Measurements on InN (P63mc) at ambient pressure find a volume of 15.39 Å³/atom (diffraction). According to GFN1-xTB (tight binding), InN (indium(III) nitride) in P-6m2 (at 3 GPa) has a V/N of 14.8 Å³/atom.
According to revTPSS, VHf2N3 in P2_1/m (spins ferromagnetic) (remark: doubtful: it includes the strain energy of another functional's geometry) has a heat of formation of -1.57 eV atom⁻¹.
According to PBE+U, V3K3C2O12 in P31m has a heat of formation of -2.21 eV atom⁻¹.
At the AM05 level, TaTiN2 in P4/mmm (+3% biaxial strain in the (001) plane) shows a V/N of 10.4 Å³/atom.
According to PBE+D3(BJ), NaSb2NbO6 in P4mm has a CBM effective mass of 0.58 mₑ.
When unstrained Si3N4 (c (cubic), Fd-3m) is measured, the band gap is 4.8 eV. At the HSE06@PBE level, willemite-II silicon nitride in I-43d (-4.5% biaxial strain in the (110) plane) shows a calculated lowest direct bandgap of 5.274 eV.
At the r²SCAN level, Mo5B2Si T2 phase (+2.4% biaxial strain in the (001) plane, other dimensions held) shows an average DOS within approximately ±0.4 eV of the Fermi level of 0.624 states/eV per atom, an E_strain of 29.04 meV atom⁻¹ and an avg. in-plane stress (+ = tension) of 14.36 GPa.
In experiments on TiCo2 (Fd-3m), the volume is 12.55 Å³/atom (diffraction). At the PET-OMat-S (machine-learned potential) level, C15 TiCo2 in Fd-3m shows a V/N of 12.2 Å³/atom.
According to r²SCAN, ZrY in P-6m2 has a V/N of 27.5 Å³/atom.
According to LDA, Mn2PtNi in Pmmm (+1% biaxial strain in the (001) plane) (remark: doubtful; without LO-TO splitting) has a highest-frequency Γ mode without LO–TO splitting of 296 1/cm.
According to PBEsol, InSc2YN4 in I-4m2 has a Debye temperature from elastic constants of 659.9 K.
According to PBEsol, a two-dimensional crystal of CdI2 (cadmium(II) iodide) (+1.5% biaxial strain in its plane) has an E_strain of 2.125 meV atom⁻¹ and a mean normal membrane stress (tension positive) of 0.510 N/m.
According to r²SCAN, SnGe2SiO8 in Cmmm has a V/N of 9.6 Å³/atom.
According to GFN1-xTB (tight binding), Cu4Cl3Br in P4/mmm has a V/N of 16.6 Å³/atom.
According to PBEsol, ZrSi3Ge4 in Pmm2 has a heat of formation of 0.21 eV atom⁻¹.
At the PBEsol level, Ba2TiPbO6 in Fm-3m shows a cell length a of 8.257 Å, a mass density of 7.384 g cm⁻³ and a mean NN distance of 2.175 Å.